DFT results

Within HSE06 hybrid DFT, Pb6GeO8 [F-43m] is found to have a calculated energy gap of 3.1 eV.
Experimentally, SrSb2O6 (P-31m) has a band gap of 5.0 eV (powder, optical). PbSb2O6-type strontium metaantimonate [P-31m] was studied in HSE06 hybrid DFT, where its calculated energy gap equals 4.8 eV.
When SnPbS2 (Pnma) is measured, the optical gap is 1.05 eV. Within HSE06+D3, SnPbS2 [Pmn21] is found to have a calculated energy gap of 1.4 eV.
Within r2SCAN meta-GGA, germanium difluoride [P212121] (spin polarization neglected) is found to have a calculated energy gap of 4.5 eV.
Within HSE06 hybrid DFT, Ga4BaO7 [C2/c] is found to have a calculated energy gap of 4.2 eV.
Within revTPSS, PdMg [P4/mmm] is found to have a calculated energy gap of 0.0 eV.
Within HSE06 hybrid DFT, CuGdO3 [R-3c] is found to have a calculated energy gap of 2.1 eV.
InHg3I4 [Cmcm] was studied in HSE06 hybrid DFT, where its calculated energy gap equals 0.0 eV.
Within HSE06 hybrid DFT, Ca2SrP2 [P-3m1] is found to have a calculated energy gap of 2.3 eV.
Cs3BS3 [P21/c] was studied in HSE06 hybrid DFT, where its calculated energy gap equals 3.5 eV.
Within HSE06 hybrid DFT, MoSn8Pb27Te36 [Pmm2] is found to have a calculated energy gap of 0.0 eV.
La10Bi8O27 [P1] was studied in DD-RSH-CAM with spin-orbit coupling, where its calculated energy gap equals 2.9 eV.